DFT results

When InN (P63mc) is measured, the bulk modulus is 125.5 GPa (powder, x-ray diffraction in a diamond-anvil cell). When wurtzite InN is calculated with r²SCAN+rVV10, the bulk modulus is 143 GPa.
When SrZrO3 (Pnma) is measured, the bulk modulus is 157 GPa (powder, quoted from McKnight et al. and Knight and Bull). When cubic SrZrO3 [Pm-3m] is calculated with PBEsol, the bulk modulus is 165 GPa.